Benchmark for C16H16HgN2O8S2 (P-1)

Volume
- calculated, r2SCAN+rVV10: 10.08 Å³/atom
- lab: 10.72 Å³/atom (293 K, diffraction)